Calculated properties

- Br1 Cl1 K2 in #166, (0001) biaxial strain, ε = -0.8%: MACE-MPA-0 (machine-learned potential) strain energy per atom 0.378 meV atom⁻¹, mean in-plane stress (negative in compression) -0.215 GPa
- Ag in #225: WC average DOS within approximately ±0.2 eV of the Fermi level 0.270 states/eV per atom, Fermi-surface average of v_F 14.02 10⁵ m/s
- Ge1 O4 Si1 in #47: rigid-ion Morse (force field) average volume per atom 8.9 Å³/atom
- Cd1 O3 Sn1 Zn1 in #99: rev-vdW-DF2 calculated E_g 0.00 eV
- As2 S3, 2D sheet: PBE0@PBE calculated E_g 2.39 eV
- Se1 Te7 Zr4 in #156: rVV10 compression modulus 33 GPa
- Nb2 O5 in #10: HSE06@PBE calculated E_g 3.53 eV [experimental value: band gap 3.1 eV (monoclinic, powder, diffuse reflectance spectroscopy)]
- Hf1 Ni5 in #216: PBE calculated E_g 0.00 eV
- Ag4 Pd1 in #68: TPSS (remark: doubtful: it includes the strain energy of another functional's geometry) E_f 0.30 eV/atom
- Ge3 Ni3 Pd1 Si1 in #6: LDA shortest Ni–neighbor distance in the first coordination shell 2.270 Å, maximum first-shell Ni–neighbour separation r_max 2.823 Å
- Hf1 O8 Sn3 in #21: r2SCAN crystal density 6.670 g/cc, mean distance to the closest neighbouring atom 2.053 Å, cell length a 5.635 Å, cell length b 10.39 Å, unit-cell edge length c 5.635 Å, mean distance d_avg of the 6 nearest atoms from the Sn site 2.066 Å
- In3AlN4 in C2/m, -1% uniaxial strain along [010]: PET-MAD-S 1.6+D3(BJ) (machine-learned potential) average volume per atom 11.3 Å³/atom
- Mn6AuGaC2 in P4/mmm, +0.5% biaxial strain in the (100) plane: PBE unit-cell edge length c 7.802 Å, crystal density 8.610 g/cc, mean distance to the closest neighbouring atom 2.106 Å, shortest C–neighbor distance in the first coordination shell 1.945 Å, maximum first-shell C–neighbour separation r_max 1.973 Å, lattice strain perpendicular to the (100) planes -0.471 %
- Ge3Si11 in Imm2, -1.5% uniaxial strain along [100]: PBEsol cell length a 3.818 Å, cell length b 3.879 Å, unit-cell edge length c 38.52 Å, crystal density 3.067 g/cc, mean distance to the closest neighbouring atom 2.357 Å, shortest Si–neighbor distance in the first coordination shell 2.345 Å
- Mg3SSeTe in P3m1, +1% uniaxial strain along [11-20]: PBE cell length a 4.274 Å, unit-cell edge length c 10.53 Å, crystal density 3.085 g/cc, mean distance to the closest neighbouring atom 2.567 Å, shortest Te–neighbor distance in the first coordination shell 2.732 Å, maximum first-shell Te–neighbour separation r_max 2.805 Å
- F3 Pd4 S5 in #44: PBEsol average DOS within approximately ±0.4 eV of the Fermi level 0.538 states/eV per atom
- As4 Li4 Ni1 Pd1 in #12, (001) biaxial strain, ε = -1%: PBE calculated E_g 0.00 eV
- Al2 Hg3 S6 in #146: PBEsol calculated E_g 1.09 eV
- Ge1 Si5 in #44: GFN1-xTB (tight binding) (remark: without LO-TO splitting) highest Γ-point phonon frequency 440 cm-1
- In4 P1 Sb3 in #215: MACE-MPA-0 (machine-learned potential) compression modulus 44 GPa
- O2 Ti1 in #152: r2SCAN+D3(BJ)-ATM ⟨ε_∞⟩ 3.380, mean long-wavelength refractive index 1.839, birefringence Δn (n_e − n_o) 0.033 [experimental value: O2 Ti1 (phase not stated): refractive index 2.71 (polymorph); O2 Ti1 (rutile, P42/mnm): electronic permittivity 7, size of the birefringence 0.287 (at 589 nm)]
- Ga3P2As in P3m1: PBE+D3(BJ) E_f -0.35 eV/atom
- CuAu-I AlInAs2, +0.8% uniaxial strain parallel to [110]: PBE average volume per atom 26.5 Å³/atom
- Cd1 Hg1 Se1 Te1 in #25: PBE crystal density 6.500 g/cc, mean distance to the closest neighbouring atom 2.749 Å, cell length a 4.548 Å, cell length b 4.555 Å, unit-cell edge length c 6.407 Å, mean distance d_avg of the 4 nearest atoms from the Cd site 2.772 Å